At the DFT (r2SCAN) level, Ca2NiAlO5 (space group Ima2, No. 46) shows a largest site-resolved magnetic moment of 1.01 μ_B, a volume magnetization μ_0M of 0.11 T, an abs((N_↑ − N_↓)/(N_↑ + N_↓)) at E_F of 100 % and an energy by which FM order is favored over the best competing order of 14 meV per magnetic atom. At the DFT (r2SCAN) level, RbNaO (space group P4/nmm) shows a shear elastic modulus of 18 GPa and a Young modulus of 47 GPa. According to DFT (r2SCAN), interstitial He in Hf2Cu2Ga3 (space group Cmcm) (remark: in a cell of 28 atoms) has a binding energy E_b of one inserted He atom of -2.67 eV and a change in cell volume induced by one extra helium atom of 8.2 Å³. At the DFT (PBEsol) level, a (0001)-oriented surface of MgB2C2 (space group P-31m, No. 162) (remark: may be polar) shows a surface energy γ of 1.20 J/m². At the DFT (r2SCAN) level, a (100)-oriented surface of Hf3BN (space group Pnma, No. 62) shows a surface energy γ of 2.66 J/m². According to DFT (r2SCAN), BeThN2 (space group Pnma) has a density of 9.26 g/cm^3 and an atomization energy per atom of 6.19 eV atom⁻¹. Experiment gives BeThN2 (hexagonal) a density of 9.464 g/cm³ (X-ray density). At the DFT (r2SCAN) level, MnCu4O2 (space group R-3) shows a formation energy per atom of -0.76 eV atom⁻¹. At the HSEsol level, PdSb32O47 (space group P1) shows a formation energy per atom of -1.28 eV atom⁻¹. According to DFT (r2SCAN), a (001)-oriented surface of Ho15Ga29Sb (space group Cm, No. 8) has a non-dissociative H2 adsorption energy with the r2SCAN functional of -0.23 eV. At the DFT (r2SCAN) level, SrSc2O4 (space group Pnma) shows an atomic volume of 12.5 A^3/atom. At the r2SCAN+rVV10 level, rutile germanium dioxide shows an atomic volume of 9.2 A^3/atom. In experiments on GeO2 (P42/mnm), the volume is 9.20 Å³/atom (diffraction). At the DFT (r2SCAN) level, K2NaInSb2 (space group Ibam) shows a shear elastic modulus of 11 GPa and a Young modulus of 29 GPa. According to DFT (r2SCAN), a (109)-oriented surface of YNi3P3 (space group I4/mmm, No. 139) (spin-unpolarized) has a surface energy γ of 1.02 J/m². At the r2SCAN+rVV10 level, Ti6C5N2 (space group P-3m1) shows a formation energy per atom of -1.00 eV atom⁻¹. According to r2SCAN+rVV10, K3TlNbO3F3 (space group Amm2, No. 38) has a formation energy per atom of -2.69 eV atom⁻¹. At the r2SCAN+rVV10 level, Na2Sc3Mg3B10 (space group P3m1) shows a net magnetization of 0.00 μB per atom. According to DFT (PBEsol), CsV14S4 (space group P4/mmm) has a shear elastic modulus of 31 GPa and a Young modulus of 84 GPa. At the DFT (r2SCAN) level, Ba5Ta4O14 (space group Cmmm, No. 65) shows a formation energy per atom of -3.15 eV atom⁻¹. At the DFT (PBEsol) level, Pt9Al (space group P-62m, No. 189) shows an incompressibility of 273 GPa. According to DFT (r2SCAN), ScCu4Zn (space group F-43m, No. 216) has a formation energy per atom of -0.23 eV atom⁻¹. According to r2SCAN+rVV10, the (100) surface of Ca2LaRh2O7 (space group Cmc21) has a surface energy γ of 1.07 J/m². At the DFT (r2SCAN) level, Ti5Re21Si3 (space group R3m, No. 160) shows an atomic volume of 14.8 A^3/atom. At the DFT (r2SCAN) level, Sc3ZnN (space group Pm-3m) shows an atomic volume of 16.9 A^3/atom. According to r2SCAN+rVV10, a (010)-oriented surface of NbVO5 (space group Pnma, No. 62) (remark: may be polar) has a surface energy γ of 2.16 J/m². According to DFT (r2SCAN), KPt4Si4 (space group I422) has a formation energy per atom of -0.75 eV atom⁻¹. According to hybrid DFT (HSE06), AgBe2AlO4 (space group R-3m, No. 166) has a computed energy gap of 3.48 eV. According to optB86b-vdW, SnGeCl2F4 (space group Cm, No. 8) has an atomic volume of 17.5 A^3/atom. At the DFT (r2SCAN) level, ScTi3Sn7SbO16 (space group P2/m, No. 10) shows a density of 5.31 g/cm^3, a formation energy with respect to competing phases of 46 meV/atom and an atomization energy per atom of 5.40 eV atom⁻¹. At the DFT (r2SCAN) level, Rb3W2O8 (space group C2/c, No. 15) shows an incompressibility of 23 GPa. According to hybrid DFT (HSE06), CaV2O6 (space group I4/mmm) has a computed direct gap E_g^dir of 2.88 eV. According to DFT (r2SCAN), ScSe (space group P63/mmc) has an incompressibility of 87 GPa. According to DFT (r2SCAN), a neutral Ni vacancy defect in TaNi2Pt (space group I4/mmm, No. 139) has a net magnetic moment of the vacancy supercell relative to the pristine supercell of 0.00 μ_B.